VNa2IO7 (space group P-1); r2SCAN+U; V/N 13.5 Å³ per atom
intermetallic LuIn3 (space group Pm-3m); DFT-r2SCAN; bulk modulus 62 GPa
anatase-type TaON; DFT-r2SCAN; net magnetization 0.00 μB/atom
Ni2P (space group P-62m); PBEsol+DMFT at 600 K with a fixed double counting; proportion of states on the magnetic ions at the poorer edge of the DMFT band gap, defined as 0 if the gap is absent or set by a broad band 0.0 %
AgV3O7 (space group C2); DFT-PBE; calculated density 4.35 g/cm^3; energy relative to competing phases 65 meV/atom; cohesive energy (E_coh) 5.74 eV per atom; total density of states (TDOS) at EF 0.37 per eV per atom
Rb3P7 (space group P41); DD-r2SCANH with spin-orbit coupling; calculated bandgap energy 3.94 eV
strontium copper chromium fluoride (SrCuCrF7) (space group C2/c); DFT-HSE06; E_f -2.98 eV per atom
U4Tc7Si6 (space group Im-3m); DFT-r2SCAN; net magnetization 0.16 μB/atom
WNiSi (space group Cmcm); DFT-r2SCAN; calculated density 12.36 g/cm^3; energy relative to competing phases -76 meV/atom; cohesive energy (E_coh) 6.18 eV per atom; total density of states (TDOS) at EF 0.42 per eV per atom
barium titanium sulfide (BaTiS3) (space group P63mc); DFT-HSE06; calculated lowest direct bandgap 0.74 eV [measured: BaTiS3 (quasi-1D hexagonal, P63cm): band gap 0.28 eV (optical absorption)]
VTaCN (space group R3m); DFT-r2SCAN; calculated density 10.72 g/cm^3; cohesive energy (E_coh) 7.14 eV per atom; total density of states (TDOS) at EF 0.426 per eV per atom
BaIr2Zn2B (space group P4/mmm); DFT-r2SCAN; net magnetization 0.00 μB/atom
lanthanum titanium tantalum oxide (LaTiTaO6) (space group P-31c); DFT-r2SCAN; E_f -3.46 eV per atom
(C12H8Cl)Cl (space group P-1); r2SCAN+D4; net magnetization 0.00 μB/atom
Na6AgO2Cl (space group P4/mmm); DFT-PBEsol; net magnetization 0.00 μB/atom
HgTl2GeSe4 (space group I-42m); DFT-HSE06; calculated bandgap energy 1.17 eV [measured: band gap 1.28 eV (tetragonal I-42m, 300 K, optical absorption)]
ordered GeSe0.5S0.5 (space group P21/m); DFT-r2SCAN; net magnetization 0.00 μB/atom
CePtIn (space group Pnma); DFT-PBE; E_f -0.87 eV per atom
FeSr2GeO5 (space group Cc); r2SCAN+U; V/N 14.4 Å³ per atom
barium lanthanum zirconium oxide (BaLa2ZrO6) (space group R-3); DFT-r2SCAN; V/N 17.2 Å³ per atom
NaB3CN2 (space group Amm2); DFT-r2SCAN; E_f -0.88 eV per atom
lanthanum platinum arsenide (La2PtAs) (space group I41/amd); DFT-r2SCAN; calculated density 7.94 g/cm^3; energy relative to competing phases 136 meV/atom; cohesive energy (E_coh) 5.52 eV per atom; total density of states (TDOS) at EF 0.75 per eV per atom
intermetallic LaMnCuGa2 (space group I-4m2); DFT-r2SCAN; net magnetization 0.00 μB/atom
Pt3S2Br2 (space group Immm); HSE06+D3; calculated lowest direct bandgap 1.95 eV; calculated density 9.16 g/cm^3; energy relative to competing phases 3 meV/atom
intermetallic GdNi4Cd (space group F-43m); DFT-r2SCAN; V/N 14.3 Å³ per atom
EuCdSbH (space group P4/nmm); DFT-r2SCAN (remark: the magnetic order is undecided); net magnetization 1.75 μB/atom
ZrSeS (space group P21/m); r2SCAN+rVV10; E_f -1.68 eV per atom
BaClF (space group P213); r2SCAN0; calculated lowest direct bandgap 8.31 eV; calculated density 3.90 g/cm^3; energy relative to competing phases 100 meV/atom [measured: BaClF (phase not stated): density 4.51 g/cm³ (291 K, tetragonal)]
thallium lutetium fluoride (TlLuF6) (space group P-6); r2SCAN+rVV10; V/N 12.6 Å³ per atom
cesium magnesium palladium fluoride (CsMgPdF5) (space group Imma); DFT-r2SCAN; net magnetization 0.00 μB/atom
vanadium fluoride (V5F12) (space group C2); r2SCAN+U; maximum magnetic moment on an individual atom 2.23 μB; μ0M 0.40 T; magnetic energy difference ΔE = E_other − EFM (lowest-energy other order) -21.7 meV per magnetic atom
magnesium nickel boride (MgNi2B2) (space group I4/mmm); DFT-r2SCAN; net magnetization 0.00 μB/atom